Q: What does GGA-PBEsol give for Ti2AgAl [P4/mmm] (remark: doubtful: it includes the strain energy of another functional's geometry)?
A: The ΔHf is -0.2 eV atom⁻¹.

Q: What does GGA-PBE give for Ge6SSe2Te3 [C2/m]?
A: The mean atomic volume is 24 A^3/atom.

Task: estimate the PBE0@PBE result for Pb3SSeTe [Imm2].
Answer: theoretical electronic band gap 1.7 eV

Q: What does GGA-PBEsol give for SnGe [C2/m]?
A: The ΔHf is 0.1 eV atom⁻¹.

Task: estimate the SCAN result for PdAu2Ag2Sb [P-4m2] (+4.5% shear strain between [110] and [001]).
Answer: density of electronic states g(E) within roughly 0.2 eV on either side of the Fermi level 0.398 states/eV per atom

Q: What does GGA-PBEsol give for MoCo2Al [Fm-3m]?
A: The density of electronic states g(E) within roughly 0.2 eV on either side of the Fermi level is 1.049 states/eV per atom, the average Fermi velocity is 2.231 10⁵ m/s, the spin polarization near EF is -12.94 % and the maximum spin magnetic moment on a single atom is 0.981 μ_B.

Q: What does PBE0@PBE give for PbSi5C6 [P31m]?
A: The theoretical minimum direct band gap is 4.088 eV.

Task: estimate the GGA-PBEsol result for θ-CuGa2 [P4/mmm].
Answer: density of electronic states g(E) within roughly 0.2 eV on either side of the Fermi level 0.261 states/eV per atom and average Fermi velocity 10.69 10⁵ m/s

Q: What does MACE-MPA-0 (machine-learned potential) give for MgSc2GeO6 [P2_1/c] (at 15 GPa)?
A: The mean atomic volume is 10 A^3/atom.

Q: What does r²SCAN give for YGa3 [Pm-3m]?
A: The Poisson's ratio νH in the Hill approximation is 0.256, the aggregate compressional wave velocity VP is 4.524 km/s, the shear sound speed (polycrystalline) is 2.591 km/s and the Debye temperature from elastic constants is 320.8 K.

Q: What does PET-OMat-S (machine-learned potential) give for PtNi5Si3 [Amm2] (+2.4% biaxial strain in the (001) plane) (remark: doubtful: it relaxed to a cell whose proportions differ from the given one's by over 8%)?
A: The mean atomic volume is 12 A^3/atom.

Q: What does PBE+D3(BJ) give for In3Se2S [Cm] (-3% biaxial strain in the (001) plane)?
A: The effective mass of electrons is 0.12 m_e.

Task: estimate the AM05 result for MgZnO2 [Pmc21].
Answer: mean atomic volume 12 A^3/atom

Q: What does GGA-PBEsol give for silica [Ama2] (+2% biaxial strain in the (100) plane, other dimensions held) (remark: without LO-TO splitting)?
A: The maximum zone-center phonon frequency (no LO-TO splitting) is 1195 cm⁻¹.
Experimentally, unstrained SiO2 (rutile (stishovite), P42/mnm) has a highest zone-centre phonon of 967 cm⁻¹ (Raman scattering).

Task: estimate the HSE result for Rb2SnGeI6 [P4/mmm].
Answer: theoretical minimum direct band gap 0.175 eV

Q: What does WC give for BaSr3F8 [R-3m] (-1% biaxial strain in the (0001) plane)?
A: The theoretical electronic band gap is 7.0 eV.

Q: What does GGA-PBEsol give for Zr3W3Sb2 [R32]?
A: The mean atomic volume is 19 A^3/atom.

Q: What does GGA-PBEsol give for Mg2ZnO3 [I4/mmm]?
A: The static relative permittivity is 14.

Q: What does PET-MAD-S 1.6 (machine-learned potential) give for BaBi2 [P6/mmm]?
A: The ΔHf is -0.7 eV atom⁻¹.

Q: What does GGA-PBE give for Mo3Ni [Pm-3m] (on the lattice of Fe3Ni)?
A: The average Fermi velocity is 7.826 10⁵ m/s and the maximum spin magnetic moment on a single atom is 0.000 μ_B.

Task: estimate the LAK result for CuAl4 [I4/mmm].
Answer: density of electronic states g(E) within roughly 0.2 eV on either side of the Fermi level 0.314 states/eV per atom

Q: What does r2SCAN+D3(BJ) give for 2H-NbSe2 [P63/mmc] (+1% biaxial strain in the (0001) plane)?
A: The density of electronic states g(E) within roughly 0.2 eV on either side of the Fermi level is 0.909 states/eV per atom, the E_strain is 2.566 meV/atom and the avg. in-plane stress (+ = tension) is 1.953 GPa.

Task: estimate the optB86b-vdW result for C40 vanadium disilicide (remark: doubtful: it includes the strain energy of another functional's geometry).
Answer: ΔHf -0.5 eV atom⁻¹
Experimentally, VSi2 (P6222) has a formation enthalpy of -112 kJ/mol (give or take 0.021, by high-temperature calorimetry).

Q: What does GGA-PBEsol give for NbV3O8 [C222] (remark: doubtful)?
A: The maximum spin magnetic moment on a single atom is 1.300 μ_B.

Q: What does r²SCAN give for LiSr2ReO6 [P4/mmm] (P4/mmm order with 67% unlike pairs)?
A: The theoretical electronic band gap is 0.3 eV.

Task: estimate the SevenNet-l3i5 (machine-learned potential) result for Zr2CN [Fmmm].
Answer: mean atomic volume 13 A^3/atom

Task: estimate the GGA-PBE result for TaReS4 [P-6m2].
Answer: density of electronic states g(E) within roughly 0.2 eV on either side of the Fermi level 0.719 states/eV per atom

Q: What does PET-MAD-S 1.6 (machine-learned potential) give for Si5C3Ge2 [P3m1]?
A: The elastic stiffness constant C11 is 221.1 GPa, the elastic stiffness constant C12 is 69.17 GPa, the elastic stiffness constant C13 is 71.61 GPa, the elastic stiffness constant C33 is 230.6 GPa and the elastic stiffness constant C44 is -25.55 GPa.

Task: estimate the HSE result for Cd2SSe [P-4m2] (P-4m2 order with 33% unlike pairs) (remark: doubtful: it includes the strain energy of another functional's geometry).
Answer: energy difference ΔE with respect to the I212121 ordered configuration 0.831 meV/atom

Q: What does GGA-PBEsol give for Ta3VO10 [Pm] (+0.75% biaxial strain in the (100) plane)?
A: The softest optical mode frequency at q = 0 (negative if unstable) is -158.1 cm⁻¹.

Task: estimate the GGA-PBEsol result for ScInN2 [R-3m] (+2% biaxial strain in the (10-10) plane).
Answer: softest optical mode frequency at q = 0 (negative if unstable) 115.7 cm⁻¹

Task: estimate the GGA-PBEsol result for LaSc2RuO6 [R3].
Answer: elastic stiffness constant C44 43.74 GPa and maximum spin magnetic moment on a single atom 0.592 μ_B